First-principles data

| compound | symmetry | case | method | remark | cell volume per atom [Å³ per atom] | experiment |
|---|---|---|---|---|---|---|
| Ti3InN4 | Pm-3m | - | DFT-r2SCAN | - | 10.4 | - |
| CuAu-ordered GaAs0.5Sb0.5 | #115 | biaxial ε_∥ = +2%, (001) plane | PBE+D3(BJ) | - | 26.6 | - |
| CuInW2O8 | P2 | +2% uniaxial strain along [001] | PET-OMAD-S+D3(BJ) (machine-learned potential) | - | 11.4 | unstrained CuInW2O8 (C2/c): volume 11.68 Å³/atom (diffraction) |
| Cs2ScTlCl6 | #225 | biaxial ε_∥ = -0.8%, (001) plane | DFT (LDA) | - | 30.4 | - |
| simple cubic bismuth | - | - | PET-OMAD-S (machine-learned potential) | - | 33.3 | Bi (R-3m): volume 35.39 Å³/atom (diffraction) |
| cubic perovskite barium zirconate | - | - | MACE-MPA-0 (machine-learned potential) | - | 15.4 | volume 14.73 Å³/atom (diffraction) |
| Si4C | #12 | under 3 GPa pressure | GFN1-xTB (tight binding) | - | 17.1 | - |
| Sr2ZrTiO6 | Amm2 | at 6 GPa | rigid-ion Morse (force field) | doubtful | 12.9 | - |
| In2GaAl3N6 | P3m1 | - | DFT (LDA) | - | 9.7 | - |
| GeSiCSn | #25 | - | PET-OMat-S (machine-learned potential) | - | 18.8 | - |
| ordered MoS0.75SeTe0.25 | #156 | - | GFN1-xTB (tight binding) | doubtful: it relaxed to a cell whose proportions differ from the given one's by over 8% | 19.1 | - |
| Ir3Te5Se | #8 | biaxial ε_∥ = -0.8%, (010) plane | PET-MAD-S 1.6 (machine-learned potential) | - | 23.3 | - |